Computed values

## Pt (space group Fm3̄m), +1% biaxial strain in the (110) plane
HSE results
V/N: 15.2 Å³ per atom
experimental value: unstrained Pt (Fm-3m): volume 15.08 Å³/atom (diffraction)

## Au2CdSiSe3Te (space group Cm)
GGA-PBEsol results
V/N: 25.5 Å³ per atom

## HfZrS₃Te (space group P3m1), +0.75% biaxial strain in the (0001) plane
r²SCAN+D3(BJ) results
V/N: 24.8 Å³ per atom

## BiTaO₄ (space group C2)
r²SCAN+SOC results
V/N: 15.3 Å³ per atom
experimental value: BiTaO4 (Pnna): volume 13.72 Å³/atom (diffraction)

## ScIn₃AlN₅ (space group R3m)
r²SCAN results
V/N: 14.3 Å³ per atom

## TaMo₅ (space group Cmmm)
HSEsol results
V/N: 15.5 Å³ per atom

## Nb₃Mo₃Al₂ (space group R32)
HSE results
V/N: 16.0 Å³ per atom

## Pt7Ag (space group Fm-3m)
EAM (force field) results
V/N: 15.0 Å³ per atom

## zinc blende CdS, -0.75% uniaxial strain along [111]
Stillinger-Weber (force field) results
V/N: 24.7 Å³ per atom
experimental value: unstrained CdS (F-43m): volume 24.81 Å³/atom (diffraction)

## Cu (space group Fm-3m)
LDA results
V/N: 10.8 Å³ per atom
experimental value: volume 11.81 Å³/atom (diffraction)

## SiO2 (space group Pna21)
GGA-PBEsol results
remark: doubtful: two programs disagree under PBEsol
V/N: 15.1 Å³ per atom
experimental value: SiO2 (P3121): volume 12.56 Å³/atom (diffraction)

## AlB₃N₄ (space group P4̄3m), +1.5% uniaxial strain along [111]
GFN1-xTB (tight binding) results
V/N: 7.3 Å³ per atom

## NaLaHf₂O₆ (space group R3)
HSE12s results
V/N: 13.2 Å³ per atom

## fluorite CaF₂
SCAN results
V/N: 13.3 Å³ per atom
experimental value: volume 13.58 Å³/atom (diffraction)

## InScZnO₄ (space group R3m)
r²SCAN results
V/N: 12.7 Å³ per atom

## GeTe₂ (space group P3̄m1)
SCAN+rVV10 results
V/N: 26.7 Å³ per atom

## RbK₂TaSe₄ (space group I4̄2m)
r²SCAN results
V/N: 37.6 Å³ per atom

## Sr₂ScAuO₆ (space group Fm3̄m)
r²SCAN results
V/N: 12.9 Å³ per atom

## CaLaCoCu (space group C2)
GGA-PBEsol results
V/N: 21.6 Å³ per atom

## TiRhAs (space group F4̄3m)
PET-OMAD-S+D3(BJ) (machine-learned potential) results
V/N: 16.0 Å³ per atom
experimental value: TiRhAs (Pnma): volume 14.88 Å³/atom (diffraction)

## TiSn₂O₆ (space group P3̄1m)
SevenNet-l3i5 (machine-learned potential) results
V/N: 11.7 Å³ per atom

## Na₂BaS₂ (space group I4/mmm)
BEEF-vdW results
V/N: 25.5 Å³ per atom

## Ag₂CdZrS₄ (space group I4̄2m)
GGA-PBEsol results
V/N: 23.6 Å³ per atom

## KRb2TeF (space group P4/mmm)
PBEsol+D3 results
V/N: 30.9 Å³ per atom

## B2 ScCo
HSE results
V/N: 16.7 Å³ per atom
experimental value: volume 15.55 Å³/atom (diffraction)

## InAl₄N₂As₃ (space group R3m)
r²SCAN results
V/N: 18.5 Å³ per atom

## Ti3RuAl2 (space group P4/mmm)
r²SCAN+D3(BJ)-ATM results
V/N: 15.2 Å³ per atom

## Tl2PdO2 (space group Cmc21)
GGA-PBEsol results
V/N: 18.8 Å³ per atom

## 3C-GeC
GGA-PBEsol results
V/N: 11.9 Å³ per atom

## ordered Sr₀.₅Ca₀.₅Cu (space group Amm2)
LDA results
V/N: 23.6 Å³ per atom

## Ba₃GeO₅ (space group P4̄3m)
r²SCAN results
V/N: 19.2 Å³ per atom

## MoWGe₂Si₂ (space group Cmmm)
MS-PBEl results
V/N: 14.2 Å³ per atom